Calculated properties

Q: What does HSE06@PBE give for a sheet of Sb4P3I3?
A: The calculated energy gap is 1.0 eV.

Task: estimate the PBE+D3(BJ) result for a two-dimensional crystal of tetragonal AuBr (No. 138) (2 layers).
Answer: electron affinity χ 3.6 eV

Task: estimate the PBE result for orthorhombic In2Sc2YN5 (No. 71).
Answer: a 3.301 Å, lattice constant b 4.708 Å and c lattice constant 16.47 Å

Task: estimate the PBE result for a two-dimensional crystal of InSbTe3.
Answer: calculated energy of the lowest unoccupied state relative to the highest occupied state 0.000 eV

Task: estimate the r2SCAN result for monoclinic ordered Ta0.75Nb0.25N (No. 5).
Answer: crystal density 13.25 g/cc, average nearest-neighbor distance 2.216 Å, a 4.109 Å, lattice constant b 10.27 Å, c lattice constant 4.109 Å and conventional unit cell angle β 90.03 °

Task: estimate the RPBE result for the (11-20) surface of ZrTiCS (R3m) (10.0 Å film).
Answer: work function Φ 3.3 eV

Q: What does HSE06 give for cubic LiAgSe (No. 216)?
A: The calculated energy gap is 1.2 eV.

Q: What does MACE-MPA-0 (machine-learned potential) give for neutral interstitial S (S_i) in tetragonal Li2S (No. 139) (under -1% of biaxial strain in the (001) plane, 48-atom cell, S-rich)?
A: The E_form is 1.7 eV.

Task: estimate the r2SCAN result for the (100) surface of Pd2GeSi (P21) (9.8 Å film).
Answer: electronic DOS in a window of about ±0.2 eV centered on the Fermi energy 0.323 states/eV per atom

Q: What does PBE+D3 give for the (100) facet of tetragonal Ga3CaSi (No. 107) (9.0 Å film)?
A: The work function Φ is 3.9 eV.

Q: What does GFN1-xTB (tight binding) give for neutral antisite Mo on the S sublattice (Mo_S) (site 4 of 4) in orthorhombic MoWNb2S8 (No. 25) (24-atom cell) (remark: doubtful: the average over energy may be far from the value at the Fermi level itself, and can even change the other way)?
A: The electronic DOS in a window of about ±0.4 eV centered on the Fermi energy is 0.784 states/eV per atom.

Task: estimate the r2SCAN result for the neutral Al vacancy (V_Al) (site 2 of 2) in monoclinic Al2GaInN4 (No. 6) (32-atom cell).
Answer: total magnetic moment per cell 3 μB and largest on-site spin moment 0.485 μB

Q: What does SevenNet-0 (machine-learned potential) give for tetragonal PdCo4Fe5 (No. 123) (remark: doubtful: it relaxed to a cell whose proportions differ from the given one's by over 8%)?
A: The isotropic shear modulus μ (Hill approximation) is 40.18 GPa, the Hill Young's modulus E_H is 106.8 GPa, the single-crystal elastic constant C11 is 142.3 GPa, the single-crystal elastic constant C12 is 57.61 GPa, the single-crystal elastic constant C13 is 110.4 GPa and the single-crystal elastic constant C33 is 162.1 GPa.

Q: What does PBEsol give for a neutral Si vacancy (site 1 of 2) in Pt8GeSi3 (P2/m) (24-atom cell)?
A: The mean outward displacement of first-shell atoms from the defect site is -0.050 Å and the displacement d_max of the most displaced host atom is 0.095 Å.

Task: estimate the HSE06 result for hexagonal PrH3O3.
Answer: magnetization M 0.3 Bohr magnetons per atom

Q: What does PBE+D3(BJ) give for trigonal ordered GaTe0.25Se0.75 (No. 156)?
A: The single-crystal elastic constant C13 is 10.43 GPa, the single-crystal elastic constant C33 is 38.16 GPa and the single-crystal elastic constant C44 is 9.53 GPa.

Q: What does WC give for NiAs-type NiTe (P63/mmc)?
A: The V/N is 18 Å3/atom.
In the lab, NiTe (P63/mmc) shows a volume of 18.15 Å³/atom (diffraction).

Task: estimate the PBEsol result for monoclinic W2P3N (No. 8).
Answer: formation energy per atom -0.3 eV per atom

Q: What does PBEsol give for the (010) facet of monoclinic PdPtTe4 (No. 12) (4.0 Å film)?
A: The work function Φ is 4.2 eV.

Q: What does MACE-MPA-0 (machine-learned potential) give for the (11-20) facet of trigonal Ga3PAsSb (No. 156) (6.2 Å film)?
A: The specific surface energy is 0.5 J/m².

Q: What does PBEsol give for the (10-10) facet of trigonal CrPdSb2 (No. 164) (7.1 Å film)?
A: The specific surface energy is 0.9 J/m².

Task: estimate the r²SCAN+rVV10 result for the (110) facet of tetragonal NbTaTiC3 (No. 107) (4.4 Å film).
Answer: electronic DOS in a window of about ±0.2 eV centered on the Fermi energy 0.378 states/eV per atom

Task: estimate the LDA result for a two-dimensional crystal of monoclinic IrTiBr6 (No. 5) (1 layer).
Answer: VBM depth below vacuum 5.0 eV

Q: What does r²SCAN+rVV10 give for the neutral Mo vacancy (V_Mo) in monoclinic MoZrSe2Te2 (No. 6) (24-atom cell, from the pure elements)?
A: The E_form is 3.3 eV.

Q: What does MACE-MPA-0 (machine-learned potential) give for the (100) facet of tetragonal CaCO (No. 107) (5.4 Å film)?
A: The specific surface energy is 0.9 J/m².

Q: What does PBEsol give for the (100) facet of rutile SnO2 (7.2 Å film)?
A: The calculated energy gap is 1.5 eV.
Experimentally, bulk SnO2 (P42/mnm) has a band gap of 3.6 eV (bulk).

Task: estimate the SevenNet-0 (machine-learned potential) result for monoclinic Ga4SeS2Te3 (No. 8) (remark: doubtful: it includes the strain energy of another functional's geometry).
Answer: formation energy per atom -0.2 eV per atom

Task: estimate the PBE result for Pd.
Answer: directionally averaged bare plasma frequency 7.028 eV and direction-averaged resistivity scaling figure of merit (ρ_0λ) 4.332 10⁻¹⁶ Ω m²
Experimentally, it has a plasma energy of 6.5 eV (crystalline, Drude range up to 0.16 eV, damping 0.16 eV, optical).

Task: estimate the HSE06@PBE result for the (11-20) facet of rhombohedral YRbS2 (No. 166) (8.2 Å film).
Answer: VBM depth below vacuum 5.2 eV

Q: What does r2SCAN give for hexagonal Sn2KAsBr2 (No. 187)?
A: The a is 4.220 Å, the c lattice constant is 12.13 Å, the crystal density is 4.537 g/cc, the average nearest-neighbor distance is 3.096 Å and the minimum nearest-neighbour distance is 2.962 Å.

Q: What does rev-vdW-DF2 give for neutral antisite W on the Te sublattice (W_Te) (site 2 of 4) in trigonal MoW3Se4Te4 (No. 156) (36-atom cell) (remark: doubtful)?
A: The total magnetic moment per cell is 0.012 μB.

Task: estimate the PBEsol result for the neutral F vacancy (V_F) (site 1 of 3) in orthorhombic Fe3MnF8 (No. 65) (24-atom cell) (remark: not the ground state).
Answer: mean outward displacement of first-shell atoms from the defect site -0.398 Å and displacement d_max of the most displaced host atom 0.465 Å